Within DFT-r2SCAN, hexagonal SiO2 (P61) (remark: without LO-TO splitting) is found to have a top zone-centre optical mode of 1271 cm-1. Experiment gives SiO2 (rutile (stishovite), P42/mnm) a highest zone-centre phonon of 967 cm⁻¹ (Raman scattering). KNb3O6(SeO3)2 (R32) was studied in r2SCANh (remark: without LO-TO splitting), where its top zone-centre optical mode equals 940 cm-1. HfO2 (C2/m) was studied in PBE0 (remark: without LO-TO splitting), where its top zone-centre optical mode equals 847 cm-1. As measured, HfO2 (P21/c) has a highest zone-centre phonon of 773 cm⁻¹ (Raman scattering). triclinic Mg3CdZn4Si6As12S2 (P1) was studied in r2SCANh (remark: without LO-TO splitting), where its top zone-centre optical mode equals 417 cm-1.